Computed values

Q: What does r2SCAN+rVV10 give for Bi4TlRb3Se8 [R-3m]?
A: The formation energy from the elements is -0.81 eV per atom.

Q: What does DFT (r2SCAN) give for Ca2Nb2O7 [P21]?
A: The formation energy from the elements is -3.20 eV per atom.
In the lab, it shows a formation enthalpy of -3346 kJ/mol (298.15 K).

Q: What does DFT (r2SCAN) give for VAgB2O6 [Cmc2_1]?
A: The formation energy from the elements is -2.14 eV per atom.

Task: estimate the r2SCAN+rVV10 result for Sn8PbIn16Zn6MnSb32 [P-42m].
Answer: formation energy from the elements -0.11 eV per atom

Task: estimate the DFT (r2SCAN) result for Hf7MgO6N6 [Pa-3].
Answer: formation energy from the elements -2.72 eV per atom

Task: estimate the rev-vdW-DF2 result for Sn6Zr5Se16 [Cm].
Answer: formation energy from the elements -0.94 eV per atom

Task: estimate the DFT (r2SCAN) result for MnLiO4 [Cmcm].
Answer: formation energy from the elements -1.50 eV per atom

Q: What does r2SCAN+rVV10 give for Be2NH3Te2 [Cmc2_1]?
A: The formation energy from the elements is -0.48 eV per atom.

Q: What does DFT (r2SCAN) give for V11S20 [C2/m]?
A: The formation energy from the elements is -1.07 eV per atom.

Q: What does DFT (r2SCAN) give for Nb3Ag2O7F3 [P2_1]?
A: The formation energy from the elements is -2.47 eV per atom.

Q: What does DFT (r2SCAN) give for Cs3Ti5O11 [P21/m]?
A: The formation energy from the elements is -2.98 eV per atom.

Q: What does hybrid DFT (HSE06) give for BeSiSb2 [I-42d]?
A: The formation energy from the elements is 0.01 eV per atom.

Task: estimate the DFT (r2SCAN) result for SnBeZnGeN4 [Pc].
Answer: formation energy from the elements -0.39 eV per atom

Q: What does hybrid DFT (HSE06) give for Al2Rh4O9 [P-3c1]?
A: The formation energy from the elements is -1.60 eV per atom.

Task: estimate the r2SCAN+rVV10 result for Sm2LaBa3Li3O9 [C222_1].
Answer: formation energy from the elements -3.01 eV per atom

Task: estimate the DFT (r2SCAN) result for Mg2Pt2SnO6(OH)4 [R-3].
Answer: formation energy from the elements -1.41 eV per atom

Task: estimate the r2SCAN+U+rVV10 result for Ba8Ti6O21 [P4/nmm].
Answer: formation energy from the elements -3.31 eV per atom

Q: What does DFT (r2SCAN) give for WScC2 [P6_3/mmc]?
A: The formation energy from the elements is -0.48 eV per atom.

Task: estimate the DFT (r2SCAN) result for TiNbIr3 [I4mm].
Answer: formation energy from the elements -0.59 eV per atom

Task: estimate the DFT (r2SCAN) result for Ba3BO3P [P6_3/mmc].
Answer: formation energy from the elements -2.50 eV per atom

Q: What does hybrid DFT (HSE06) give for Cs4Ga2NH4O2F7 [P1]?
A: The formation energy from the elements is -2.05 eV per atom.

Task: estimate the r2SCAN+rVV10 result for AgInAl2As2S2 [P-4m2].
Answer: formation energy from the elements -0.63 eV per atom

Q: What does r2SCAN+rVV10 give for PbW5Ta11 [P4/nmm]?
A: The formation energy from the elements is -0.02 eV per atom.

Q: What does DFT (r2SCAN) give for Al2GaHf [I4/mmm]?
A: The formation energy from the elements is -0.45 eV per atom.